When rhombohedral NdAlO3 [R-3c] is calculated with r2SCAN0, the cell parameter a is 5.303 Å and the cell length c is 12.843 Å. In experiments on it, a = 5.321, c = 12.916 Å (powder XRD).
We ran r2SCAN+rVV10 on orthorhombic PrLuSe3 [Cmcm] and found that its cell parameter a is 4.020 Å, its unit-cell edge length b is 13.026 Å and its cell length c is 9.926 Å. Experiment gives it a = 4.005, b = 12.996, c = 9.865 Å (193 K, diffraction, on the paper's own axes).
When mcconnellite (CuCrO2) is calculated with PBE+U, the cell parameter a is 3.035 Å and the cell length c is 17.102 Å. Measurements on it find a = 2.948, c = 17.033 Å (mcconnellite).
We ran r2SCAN+D4 on LiSrAl3N4 [P-1] and found that its cell parameter a is 5.820 Å, its unit-cell edge length b is 7.450 Å, its cell length c is 9.890 Å, its interaxial angle alpha is 83.60 deg, its β is 76.82 deg and its interaxial angle gamma is 79.58 deg.
When CdSiP2 chalcopyrite is calculated with r2SCAN meta-GGA, the cell parameter a is 5.694 Å and the cell length c is 10.482 Å. In experiments on CdSiP2 (I-42d), a = 5.678 Å.
When RbBiGeS4 [P21/c] is calculated with r2SCAN meta-GGA, the cell parameter a is 6.667 Å, the unit-cell edge length b is 6.919 Å, the cell length c is 18.107 Å and the β is 108.02 deg.
When orthorhombic Eu3In2P4 [Pnnm] is calculated with DFT (PBEsol), the cell parameter a is 6.370 Å, the unit-cell edge length b is 15.712 Å and the cell length c is 4.239 Å. Experimentally, it has a = 6.699, b = 16.097, c = 4.271 Å (90 K, diffraction, on the paper's own axes).
We ran rVV10 on alpha-Zn3P2 [P4_2/nmc] and found that its cell parameter a is 8.174 Å and its cell length c is 11.543 Å. Experimentally, Zn3P2 (P42/nmc) has a = 8.11, c = 11.47 Å (Zn3P2 type).